DFT results

We ran r²SCAN on RuMo3CN3 in Pm and found that its E_form is -0.19 eV/atom.
When AuYSi in P6_3mc is calculated with SCAN (remark: doubtful), the E_form is -1.08 eV/atom.
When PdK2F6 (P-3m1) is measured, the formation enthalpy is -2040 kJ/mol (at 298 K, by solution calorimetry). We ran PBEsol on PdK2F6 in P-3m1 and found that its E_form is -2.13 eV/atom.
When InCu2Y2 in Immm is calculated with r²SCAN, the E_form is -0.41 eV/atom.
When Sn2CN4 in Aea2 is calculated with optB88-vdW, the E_form is 0.36 eV/atom.
When Pt2Mo5W in P-4m2 is calculated with rSCAN (remark: doubtful: it includes the strain energy of another functional's geometry), the E_form is -0.08 eV/atom.
When Co6MgP4 in P-6m2 is calculated with PET-OMat-S (machine-learned potential), the E_form is -0.65 eV/atom.
When Au6As2O6SeS in R3 is calculated with r²SCAN, the E_form is -0.33 eV/atom.
When Cd5S2Se3 in Imm2 is calculated with PET-MAD-S 1.6 (machine-learned potential), the E_form is -0.79 eV/atom.
We ran LDA on CuLa2 in I4/mcm (remark: doubtful: it relaxed to a cell whose proportions differ from the given one's by over 8%) and found that its E_form is -0.04 eV/atom.
When Mg4ZnTe5 in R3m is calculated with AM05, the E_form is -0.72 eV/atom.
When Pb4SSe3 in Pmmm is calculated with PET-MAD-S 1.6 (machine-learned potential), the E_form is -0.69 eV/atom.
When Th3P4-type Zr3N4 is calculated with r²SCAN, the E_form is -1.75 eV/atom.
We ran PBEsol+D3 on AlGaCu2 in C2/m (remark: doubtful: it includes the strain energy of another functional's geometry) and found that its E_form is -0.12 eV/atom.
We ran HSE06 on AgCuZnAl in F-43m and found that its E_form is -0.08 eV/atom.
When Ti6Al2O in Fm-3m is calculated with LDA, the E_form is -0.96 eV/atom.
When BaHfSb2 in R-3m is calculated with r²SCAN, the E_form is -0.93 eV/atom.
When NbInO4 in P2_12_12 is calculated with PBEsol, the E_form is -2.22 eV/atom.
We ran PET-OMat-S (machine-learned potential) on InWV2 in P4/mmm and found that its E_form is 0.07 eV/atom.
We ran rVV10 on Sn2HfS4Se2 in Cm and found that its E_form is -0.76 eV/atom.
When In7PSb6 in I-4m2 is calculated with SOGGA11, the E_form is 0.03 eV/atom.
When SrBaGe4P4 in P2/m is calculated with vdW-DF3-opt1, the E_form is -0.46 eV/atom.
We ran r²SCAN on HfAuAl in F-43m and found that its E_form is -0.62 eV/atom.
When Sn2CoAuPd in P3m1 is calculated with BLYP, the E_form is -0.03 eV/atom.
We ran optB86b-vdW on AlIrPt2Co2 in P4mm (remark: doubtful: it includes the strain energy of another functional's geometry) and found that its E_form is -0.20 eV/atom.
When InLi2O2F in P-3m1 is calculated with LAK, the E_form is -2.42 eV/atom.
When ZrScO in P4/nmm is calculated with SevenNet-0 (machine-learned potential), the E_form is -1.96 eV/atom.
When AuNiRh4 in P4/mmm is calculated with LDA, the E_form is 0.10 eV/atom.
We ran PET-OMat-S (machine-learned potential) on ZrNiSi2 in P4/nmm and found that its E_form is -0.67 eV/atom.
We ran PBEsol on Bi2Au2Rb3Cs in Pm and found that its E_form is -0.39 eV/atom.
We ran BEEF-vdW on Pt3Ru5 in Amm2 and found that its E_form is 0.08 eV/atom.
We ran r²SCAN+SOC on TiTa2N3 in Cm and found that its E_form is -1.41 eV/atom.